DFT results

NaMn2Te3 (space group P63/mmc) by r2SCAN => rigidity modulus 14 GPa, tensile modulus 38 GPa
V₅SbO₁₅ (space group P4/n) by r²SCAN+rVV10 => rigidity modulus 45 GPa, tensile modulus 105 GPa
MgPtGe (space group F4̄3m) by r2SCAN => rigidity modulus 30 GPa, tensile modulus 82 GPa
Sc₃Hf₆Ir₆PdPt₂Bi₃Sb₆ (space group Imm2) by r2SCAN => rigidity modulus 66 GPa, tensile modulus 171 GPa
chalcopyrite ZnGeP₂ (space group I4̄2d) by r2SCAN => rigidity modulus 55 GPa, tensile modulus 136 GPa
Ba2SrC6F5 (space group P-6m2) by r2SCAN => rigidity modulus 48 GPa, tensile modulus 126 GPa
PtHfO4 (space group P2/m) by r2SCAN => rigidity modulus 37 GPa, tensile modulus 97 GPa
AlB2-type ThAl₂ by PBEsol => rigidity modulus 62 GPa, tensile modulus 151 GPa
Sc3Al4Se (space group P4/mmm) by r2SCAN => rigidity modulus 52 GPa, tensile modulus 128 GPa
apatite-type Pb₃Y₂Si₃O₁₂ by r2SCAN => rigidity modulus 43 GPa, tensile modulus 108 GPa
Si₆As₈Se₃ (space group P3m1) by r²SCAN+D4 => rigidity modulus 20 GPa, tensile modulus 49 GPa
PbSn3Se4 (space group R3m) by r²SCAN+rVV10 => rigidity modulus 25 GPa, tensile modulus 63 GPa
HgGa₂Si₆Se₂ (space group P3̄m1) by r²SCAN+rVV10 => rigidity modulus 26 GPa, tensile modulus 64 GPa
Sb₂Te₃ (space group P6₃mc) by r²SCAN+rVV10 => rigidity modulus 18 GPa, tensile modulus 45 GPa; vs measured: Sb2Te3 (R-3m): shear modulus = 18 GPa (polycrystal, 300 K, resonant ultrasound), Young's modulus = 45 GPa (polycrystal, 300 K, resonant ultrasound)
Cu₅CoGa₂S₈ (space group I4̄m2) by r2SCAN => rigidity modulus 32 GPa, tensile modulus 84 GPa
KCd₄ScTe₆ (space group P3̄m1) by r2SCAN => rigidity modulus 14 GPa, tensile modulus 38 GPa